Computed values

Within PET-MAD-S 1.6 (machine-learned potential), Hf<sub>8</sub>C<sub>4</sub>N in R-3m is found to have a c<sub>44</sub> of 101.7 GPa, a ν<sub>VRH</sub> of 0.181, a longitudinal wave velocity of the polycrystalline aggregate of 4.911 km/s, a speed of sound (shear waves, polycrystal) of 3.066 km/s and a Debye temperature from elastic constants of 407.8 K. Within PET-OMat-S (machine-learned potential), Cd<sub>2</sub>SnPbAs<sub>2</sub>Sb<sub>2</sub> in P1 is found to have a K<sub>0</sub> of 39 GPa. Within DFT (PBEsol), Y<sub>6</sub>Zn<sub>3</sub>Si<sub>2</sub>Ge in C2/m is found to have an E<sub>f</sub> of -0.55 eV/atom. Fe<sub>2</sub>Rh<sub>4</sub>Pt<sub>3</sub> in C2/m was studied in r2SCAN meta-GGA (remark: not the ground state), where its computed bandgap equals 0.00 eV. Within HISS, SrCu<sub>2</sub>O<sub>3</sub> in Cmmm is found to have a density of states within about 0.4 eV of the Fermi energy of 0.234 states/eV per atom. A substitutional P impurity at the O site (site 2 of 2) in K<sub>3</sub>YB<sub>2</sub>O<sub>6</sub> in Pnnm (1 in every 24 substituted) was studied in DFT (PBEsol), where its total magnetic moment per cell equals 1 μB and its max. atomic spin moment m<sub>s</sub> equals 0.277 μB. Within DFT (PBEsol), Br substituting for Te (next to 3 Sc) in BaScCuTe3 in P21/m (1 in 18) (remark: doubtful: it relaxed to a cell whose proportions differ from the given one's by over 8%) is found to have a computed E<sub>gap</sub> (HOMO-LUMO) of 0.000 eV. Zn2GeO4 in R-3 was studied in DFT (PBEsol), where its volume equals 13.3 Å³ per atom. Measurements on Zn2GeO4 (R-3) find a volume of 13.41 Å³/atom (diffraction). The (1 1 0) face of MgHfIr<sub>2</sub> in P4/mmm (film thickness 9.1 Å) was studied in r2SCAN+SOC (remark: doubtful: it includes the strain energy of another functional's geometry), where its surface energy γ equals 2.15 J m-2. The (10-10) surface of Mg3Y3AuCu2 in P-62m (12.8 Å film) was studied in PET-OMAD-S (machine-learned potential), where its surface energy γ equals 1.09 J m-2. Within DFT (PBEsol), a neutral Cu-on-Al antisite in YCu3Al2 in Cmcm (24-atom cell) is found to have a density of states within about 0.4 eV of the Fermi energy of 0.453 states/eV per atom. A neutral Bi vacancy in SrBi2Al2O7 in R32 (48-atom cell) was studied in SOGGA, where its total magnetic moment per cell equals 3.001 μB and its max. atomic spin moment m<sub>s</sub> equals 0.629 μB.